Calculated properties

monoclinic C6Nb2Ta3V (C2/m), neutral Nb-site vacancy, 36-atom cell | r2SCAN | density of states within about 0.4 eV of the Fermi level: 0.330 states/eV per atom
orthorhombic Br3CsCu (C2221) | r²SCAN+D4 | calculated widest gap near the Fermi level: 3.127 eV | calculated gap between filled and empty levels: 0.481 eV [experiment: band gap 1.8 eV (orthorhombic, face-sharing octahedral dimers, powder, 300 K, diffuse reflectance UV-Vis)]
triclinic AlIn2Sb3 (P1), Si substituting for Sb (next to 3 Al, 1 In and 2 Sb), 1 in 18 | r2SCAN (remark: doubtful: it includes the strain energy of another functional's geometry) | substitution energy: 0.8 eV
monoclinic La4Mg4N4O3S (Cm) | r2SCAN | mean distance from O to its 2 nearest neighbours: 2.035 Å | mean distance from S to its 2 nearest neighbours: 2.340 Å
tetragonal Ge4Si6W5 (I4mm) | HSE06 | density of states within about 0.4 eV of the Fermi level: 0.097 states/eV per atom
Ga5AlP6 (Pmm2), neutral P vacancy (site 3 of 4), 24-atom cell, from the pure elements | r²SCAN+D3(BJ)-ATM | defect formation energy: 3.9 eV
tetragonal NbO6Ta2 (P42/mnm) | MACE-MPA-0 (machine-learned potential) | energy of formation: -2.7 eV per atom
orthorhombic S5Se2Zn7 (Imm2), neutral S-site vacancy (site 3 of 3), 28-atom cell | HSE06 | calculated widest gap near the Fermi level: 2.578 eV | calculated gap between filled and empty levels: 2.578 eV
hexagonal MoN3Ta2 (P-6m2) | PBEsol (remark: without LO-TO splitting) | top optical phonon: 601 cm⁻¹
tetragonal Al2SeSi (I-42d) | HSE12 | calculated band gap: 2.0 eV
cubic AgAt (F-43m), neutral At-site vacancy, 32-atom cell | r2SCAN | calculated widest gap near the Fermi level: 0.223 eV | calculated gap between filled and empty levels: 0.000 eV
Ti5Ru6Al (Immm), (001) surface, 19.3 Å film | r²SCAN+SOC (remark: doubtful: it includes the strain energy of another functional's geometry) | surface energy: 2.9 J/m²